Simulation summary

formula  space group  system  observed  method  computed direct band gap [eV]
Ti$_3$SiO$_8$  C2/m  at the lattice parameters of Sn$_3$SiO$_8$  -  DFT-r2SCAN  1.624
Cd3Pb2SiCl18  -  sheet, on the lattice of Zn3Pb2SiCl18  -  HSE06@PBE  2.753
Si$_2$CO$_6$  C2  -  -  HSE06@PBE  8.635
LiH$_2$OCl  Cmcm  +1.5% equibiaxial strain in (100), other strain components zero  -  DFT-HSE06  6.697
Al2LuYO6  P-3m1, #164  (10-10) plane strained biaxially by +1.6%, remaining dimensions unchanged  -  mBJ  5.562
GeSi$_{15}$  Amm2  -  -  PBE0@PBE  1.843
hexagonal La2O3  P-3m1  +3% uniaxial strain along [11-20], other dimensions held  La2O3 (C-form, Ia-3): optical gap = 5.6 eV (film, onset of strong absorption, UV absorption edge)  DFT-PBEsol  3.885
VIrSi  F$\bar{4}$3m  -  -  GW (G0W0 from PBE)  1.676
Cs2AgAsBr6  Fm-3m  -  -  GLLB-SC  2.492
GeSi3  Cm  -1% biaxial strain in the (001) plane  -  HSE06@PBE  1.199
In$_6$P$_5$As  P3m1  -  -  HSE06@PBE  1.006
AlTaO$_4$  Cmmm  +2% equibiaxial strain in (100), other strain components zero  -  HSE06@PBE  3.857
CaSnO$_3$  Amm2  -  -  PBE+D3(BJ)  2.627
Ge$_5$Si  Imm2  under uniaxial strain of -2% in the [100] direction  -  GW (G0W0 from PBEsol)  1.254
NaSr$_2$LaTi$_4$O$_{12}$  P$\bar{4}$2m  -  -  revPBE+U  2.285
Ga$_2$AlAs$_2$Sb  I$\bar{4}$m2  +1% (001) biaxial strain  -  DFT-HSE06  0.904
K$_2$PtC$_2$  P$\bar{3}$m1  [11$\bar{2}$0]–[1$\bar{1}$00] shear strain: +1.8%  -  HSE06@PBE  1.674
tetragonal ZrO$_2$  -  +3.6% equibiaxial strain in (001), other strain components zero  ZrO2 (tetragonal, P42/nmc): smallest direct gap = 5.87 eV (film, nanostructure, 5 nm layers in Al2O3 nanolaminate, Al2O3 absorption subtracted, optical transmission and reflection)  TPSS  3.766
spinel MgIn$_2$O$_4$  -  -  -  DFT-r2SCAN  2.599
ZrSnS4  -  sheet, +0.5% biaxial strain in its plane  -  HSE06@PBE  1.858
Pb2ZrSnO6  Cm  -  -  vdW-DF2  1.678
SnSi3  Fmm2  +1% uniaxial strain along [001]  -  SCAN  0.540
Ba$_3$Ti$_2$SnO$_9$  Cmmm  -  -  DFT-PBEsol  2.326
wurtzite ZnO  P6$_3$mc  uniaxial strain ∥ [1$\bar{1}$00]: +1.6%, transverse dimensions constant  unstrained ZnO (wurtzite, P63mc): band gap = 3.37 eV (bulk)  r²SCAN+D3(BJ)-ATM  1.215
InGa$_7$P$_8$  P3m1  +2% (0001) biaxial strain  -  HSE06@PBE  1.468
TlScS$_2$  P6$_3$/mmc  -1% (0001) biaxial strain  -  DFT (LDA)  1.561
Ge$_3$Si$_7$  Imm2  -  -  PBEsol0  1.578
ceria (CeO$_2$)  Fm$\bar{3}$m  under uniaxial strain of +3% in the [111] direction  unstrained CeO2 (cubic fluorite, Fm-3m): smallest direct gap = 3.27 eV (powder, UV-vis absorption)  DFT-PBE  1.908
SiSn  P6$_3$mc  -  -  GW (G0W0 from PBE)  0.485
2H-SiC  P63mc  -  SiC (3C, F-43m): smallest direct gap = 5.8 eV (X5v-X1c critical point transition, assigned with band calculation, reflectivity)  GW (G0W0 from PBE)  4.994
ZnSiN2  R3m  -2.25% uniaxial strain along [11-20], other dimensions held  -  DFT-PBE  0.787
GaAl$_2$N$_3$  Cm  under uniaxial strain of +3% in the [100] direction  GaAl2N3 (alloy, P63mc): band gap = 4.87 eV (film, optical transmittance and reflectance)  HSE06@PBE  4.231